DFT results

Compound & Symmetry & System & Functional & Remark & Result & experiment \\
\hline
WNb2Mo3Co7 & R3m & - & DFT-PBEsol & - & net magnetization 0.13 Bohr magnetons per atom & - \\
W & - & biaxial ε∥ = +2%, (001) plane & DFT-PBE & - & atomic volume 16.4 Å³ per atom & unstrained W (Im-3m): volume 15.85 Å³/atom (298 K, diffraction) \\
ScInN2 & C2/m & +0.8% uniaxial strain along [001] & SevenNet-l3i5+D3(BJ) (machine-learned potential) & - & strain energy 0.545 meV per atom; uniaxial stress (tension positive) 1.826 GPa & - \\
InB3N3As & Pmm2, #25 & at p = 1 GPa & PBE+D3(BJ) & - & computed Eg 0.00 eV & - \\
SiGa & I-4m2, #119 & - & DFT (LDA) & - & average DOS within approximately ±0.2 eV of the Fermi level 0.416 states/eV per atom; mean carrier speed at the Fermi energy 11.90 10⁵ m/s & - \\
Mo2S3Te & Imm2, #44 & - & MACE-MPA-0+D3(BJ) (machine-learned potential) & - & polycrystalline shear modulus in the Voigt-Reuss-Hill approximation 37.35 GPa; polycrystalline Young's modulus (Hill) 93.68 GPa; Poisson's ratio (Hill) 0.254 & - \\
TaMoIr3Co3 intermetallic & Pm, #6 & - & DFT-PBE & - & average DOS within approximately ±0.2 eV of the Fermi level 0.713 states/eV per atom; spin polarization ratio near the Fermi energy 13.25 %; largest single-site spin moment (m_max) 0.605 μ_B & - \\
AgInAsCl & I212121, #24 & - & DFT-PBEsol & without LO-TO splitting & highest optical phonon frequency at Γ 250 cm^-1 & - \\
zinc oxide ZnO & F-43m, #216 & biaxial ε∥ = -1.5%, (111) plane & rigid-ion Morse (force field) & - & frequency of the lowest Γ-point optical mode (negative values denote imaginary frequencies) 491.2 cm^-1 & - \\
potassium tantalum niobium oxide K2TaNbO6 & P4/mmm, #123 & under +2.4% shear between [100] and [001] & r2SCAN+rVV10 & doubtful & orientationally averaged effective hole mass (harmonic average) 1.618 m₀ & - \\
SiO2 & P42/mnm & on the lattice of GeO2 & GW (G0W0 from PBE) & - & computed Eg 4.74 eV & unstrained SiO2 (amorphous, fused silica): band gap 9.0 eV (298 K) \\
gallium aluminum phosphide Ga5AlP6 & P3m1, #156 & - & DFT-PBEsol & - & ρ 3.854 g/cm³; average nearest-neighbour interatomic distance 2.354 Å; lattice parameter along the a axis 3.837 Å; c 18.97 Å; avg. NN distance at the P site (4 neighbors) 2.357 Å & - \\
Al6PAs2Sb3 & P3m1 & - & DFT-r2SCAN & - & computed minimum direct band gap 0.840 eV & - \\
La2CoNiBi intermetallic & Pbam, #55 & - & DFT-PBE & - & net magnetization 0.17 Bohr magnetons per atom & - \\
rock salt RbH & Fm-3m, #225 & biaxial ε∥ = -0.75%, (001) plane & DFT-PBEsol & - & atomic volume 25.5 Å³ per atom & unstrained RbH (Fm-3m): volume 27.50 Å³/atom (diffraction) \\
barium iron fluoride BaFeF4 & Cmc21, #36 & - & RPBE & - & largest single-site spin moment (m_max) 3.659 μ_B & ordered moment 4.2 μB (for Fe) \\
TiClF & P63/mmc & - & DFT-PBEsol & - & net magnetization 0.35 Bohr magnetons per atom & - \\
Si3CGe2 & Cm, #8 & biaxial ε∥ = +1%, (010) plane & PET-OMat-S (machine-learned potential) & - & atomic volume 17.6 Å³ per atom & - \\
Ti4ZnGeC2 & P-6m2, #187 & - & PET-OMat-S (machine-learned potential) & - & frequency of the lowest Γ-point optical mode (negative values denote imaginary frequencies) 85.60 cm^-1 & - \\
CaSrTi2O6 & Amm2 & -3% biaxial strain in the (001) plane & PBE0 & - & computed Eg 4.41 eV & - \\
SnSiO4 & Pmn21 & +1% biaxial strain in the (001) plane & vdW-DF-C09 & - & orientationally averaged effective hole mass (harmonic average) 2.142 m₀; strain energy 2.229 meV per atom; average in-plane normal stress (+ tensile, − compressive) 3.479 GPa & - \\
hafnium molybdenum sulfide HfMoS5 & I4mm, #107 & - & DFT-PBE & - & average DOS within approximately ±0.2 eV of the Fermi level 0.546 states/eV per atom & - \\
TiW2Si2C5 & R3m, #160 & - & optB86b-vdW & - & average DOS within approximately ±0.2 eV of the Fermi level 0.425 states/eV per atom & - \\
KH2PO3S & Cm, #8 & biaxial ε∥ = +3%, (100) plane & DFT-PBE & - & computed Eg 4.64 eV & - \\
cadmium mercury telluride CdHgTe2 & P3m1, #156 & biaxial ε∥ = +2%, (0001) plane & TPSS & - & computed Eg 0.00 eV & - \\
Cd3ZnSe2Te2 & P3m1, #156 & ε_[0001] = -3%, uniaxial & Stillinger-Weber (force field) & without LO-TO splitting & highest optical phonon frequency at Γ 300 cm^-1 & - \\
scandium indium aluminum nitride Sc3InAlN5 & C2/c, #15 & - & PET-OMat-S (machine-learned potential) & - & polycrystalline shear modulus in the Voigt-Reuss-Hill approximation 124.6 GPa; polycrystalline Young's modulus (Hill) 308.9 GPa; highest Γ-point phonon frequency of the simulation cell 647.1 cm^-1; ΔE relative to the Imm2 configuration -14.54 meV per atom; Poisson's ratio (Hill) 0.239; speed of sound (longitudinal, polycrystalline) 8.419 km s⁻¹ & - \\
tin selenide SnSe & - & free-standing 2D crystal, biaxially strained in plane by -1% & DFT-PBEsol & doubtful: the k-points may have missed a band edge, or a crossing of bands & EA 3.43 eV & - \\
AlYSc2O6 & R32 & - & SevenNet-l3i5+D3(BJ) (machine-learned potential) & - & formation energy per atom -3.26 eV/atom & - \\
CuCdAsBr & - & sheet & DFT-PBEsol & - & average nearest-neighbour interatomic distance 2.491 Å; out-of-plane distance between the outermost atoms 4.164 Å; lattice parameter along the a axis 3.905 Å; avg. NN distance at the Cd site (7 neighbors) 2.859 Å & - \\
L10 NiFe & P4/mmm & +0.75% uniaxial strain along [001] & DFT-PBEsol & - & net magnetization 1.64 Bohr magnetons per atom & unstrained Fe0.5Ni0.5 (alloy, Fm-3m): saturation moment per atom 1.69 μB (experimental value quoted from Swartzendruber et al.) \\
Ti2Mo2CN & I-4m2, #119 & at p = 6 GPa & DFT-r2SCAN & - & average DOS within approximately ±0.2 eV of the Fermi level 0.791 states/eV per atom & - \\